bismuth sulfide (Bi2S3) (R-3c) by DFT-r2SCAN → average volume per atom 27.8 Å³/atom [experiment: Bi2S3 (Pnma): volume 25.36 Å³/atom (diffraction)]
AgBi2S3F (P21/m) by DFT-PBEsol → cell length a 7.284 Å, cell parameter along the b axis 3.921 Å, c 10.66 Å, density 7.295 g/cm³, average nearest-neighbor distance ⟨d_NN⟩ 2.610 Å, lattice angle β of the conventional cell 106.7 deg
intermetallic Rh2Cu7 (P-31m) by DFT-r2SCAN → formation energy per atom 0.00 eV per atom
Mg2Ge2P3As (Pm), P1 order with 58% unlike pairs by DFT (LDA) (remark: doubtful: it includes the strain energy of another functional's geometry) → formation energy per atom -0.21 eV per atom
Nb4W (I4/m) by GAM → D(E) averaged from about 0.2 eV below to about 0.2 eV above E_F 1.216 states/eV per atom
intermetallic Nb6Cr5Ni (Immm), uniaxial strain ε = -3.6% along [001] by WC → D(E) averaged from about 0.4 eV below to about 0.4 eV above E_F 0.950 states/eV per atom
barium titanium aluminum oxide BaTi2AlO6 (Cm), uniaxially strained by +2% along [001], zero transverse strain by DFT-r2SCAN → average nearest-neighbor distance ⟨d_NN⟩ 1.994 Å, shortest Ba–X distance (X in the first shell) 2.464 Å, longest Ba bond length in the first coordination shell 2.644 Å
PdTeO3 (P21/m), +1% biaxial strain in the (001) plane by DFT (LDA) → computed band gap E_g 0.48 eV
Mo3Se2S2 (C2/m) by DFT-r2SCAN → cell length a 13.51 Å, cell parameter along the b axis 3.276 Å, c 6.224 Å, density 6.846 g/cm³, average nearest-neighbor distance ⟨d_NN⟩ 2.425 Å, lattice angle β of the conventional cell 116.2 deg
C2H6Cl5SeTa (Cmc21), under +3.38% shear between [001] and [100] by PBE0 → computed minimum vertical band gap 3.987 eV
intermetallic ZrCo7 (P-6m2) by DFT-r2SCAN → elastic tensor component C44 47.19 GPa, largest single-site spin moment (m_max) 1.913 μ_B
intermetallic TiTaCu5Pt (Pmm2), -1.2% (001) biaxial strain by WC → D(E) averaged from about 0.2 eV below to about 0.2 eV above E_F 0.675 states/eV per atom
lanthanum gold cadmium arsenide LaAuCdAs2 (P3m1) by PET-OMAD-S (machine-learned potential) (remark: without LO-TO splitting) → maximum zone-center phonon frequency (no LO-TO splitting) 177 1/cm
lead titanium tantalum oxide Pb2TiTaO6 (P4/mmm) by DFT-HSE06 → computed band gap E_g 0.00 eV
intermetallic Rh5PtNi4 (P3m1), uniaxial strain ε = -2.4% along [0001] by DFT-PBEsol → avg. transverse strain ε_T 0.731 %
Bi2STeH2 (P-3m1) by DFT (LDA) → D(E) averaged from about 0.2 eV below to about 0.2 eV above E_F 0.098 states/eV per atom
K4AuI2Cl (P-1) by DFT-HSE06 → computed band gap E_g 3.56 eV
Hf2SnS2Se4 (P3m1), under an applied pressure of 2 GPa by GLLB-SC → electron effective mass 0.45 m_e
iridium boride Ir2B3 (P63/mmc) by MS-B86bl → D(E) averaged from about 0.2 eV below to about 0.2 eV above E_F 0.225 states/eV per atom
intermetallic Ni2Ag2Cu3Al3 (Cm), under an applied pressure of 9 GPa by DFT (LDA) → D(E) averaged from about 0.2 eV below to about 0.2 eV above E_F 0.370 states/eV per atom
zirconium vanadium carbide ZrV2C (Cmcm) by DFT-PBEsol → D(E) averaged from about 0.2 eV below to about 0.2 eV above E_F 0.742 states/eV per atom
intermetallic MnRh2Ni6 (C2/m) by SevenNet-0 (machine-learned potential) → average volume per atom 11.8 Å³/atom
nickel indium tin sulfide Ni3InSnS2 (R-3m), -0.75% (0001) biaxial strain by DFT-r2SCAN → cell length a 5.357 Å, c 13.40 Å, density 7.086 g/cm³, average nearest-neighbor distance ⟨d_NN⟩ 2.319 Å, shortest In–X distance (X in the first shell) 2.717 Å, longest In bond length in the first coordination shell 2.717 Å
KInTe (Cmcm) by DFT-PBEsol → average volume per atom 35.6 Å³/atom